{"formula": "rutile-type silicon dioxide", "case": "+1.2% strain applied along the [110] axis", "xc": "DFT-PBEsol", "remark": "without LO-TO splitting", "maximum zone-center phonon frequency (no LO-TO splitting) [cm^-1]": 914, "measured": "unstrained SiO2 (rutile (stishovite), P42/mnm): highest zone-centre phonon 967 cm⁻¹ (Raman scattering)"}
{"formula": "TaTeSe", "case": "two-dimensional structure", "xc": "DFT (LDA)", "electronic DOS in a window of about ±0.2 eV centered on the Fermi energy [states/eV per atom]": 0.910}